Simulation summary

When As2SeS (Pc) is calculated with r²SCAN+rVV10, the volume is 26 Å³ per atom.
We ran r²SCAN+rVV10 on barium iodide (Pnma) and found that its volume is 48 Å³ per atom. Measurements on it find a volume of 42.18 Å³/atom (diffraction).
When KAlSiS4 (I-4) is calculated with DFT-PBE, the volume is 26 Å³ per atom.
We ran DFT (r2SCAN) on rock-salt LuS (Fm-3m) and found that its volume is 19 Å³ per atom. Experimentally, LuS (Fm-3m) has a volume of 19.12 Å³/atom (diffraction).
When SrTi2SnO6 (R3m) is calculated with DFT (r2SCAN), the volume is 12 Å³ per atom.
We ran DFT (r2SCAN) on LiVFeSi (F-43m) and found that its volume is 11 Å³ per atom.
We ran r²SCAN+U on Na2Mn3O6 (sodium manganese oxide) (C2/m) and found that its volume is 11 Å³ per atom.
We ran r²SCAN+rVV10 on Li4PrZnSb3 (lithium praseodymium zinc antimonide) (R3m) and found that its volume is 23 Å³ per atom.
When ThMn2AlGe (I4mm) is calculated with DFT (r2SCAN), the volume is 19 Å³ per atom.
We ran HSEsol on BaAl2TeSe3 (Aem2) and found that its volume is 30 Å³ per atom.
When LiTlMgTe2 (lithium thallium magnesium telluride) (Pmm2) is calculated with DFT (r2SCAN), the volume is 31 Å³ per atom.
We ran r²SCAN+rVV10 on Zr2Nb7Se (zirconium niobium selenide) (P4/mmm) and found that its volume is 18 Å³ per atom.
When Ac4Te5S (P21/m) is calculated with r²SCAN+rVV10, the volume is 36 Å³ per atom.
We ran DFT (r2SCAN) on Fe5CoB2 (iron cobalt boride) (Amm2) and found that its volume is 10 Å³ per atom.
We ran r²SCAN+rVV10 on RbFe2Se2S (Cmcm) and found that its volume is 25 Å³ per atom.
We ran DFT (r2SCAN) on NaGaSi2N4 (Pc) and found that its volume is 11 Å³ per atom.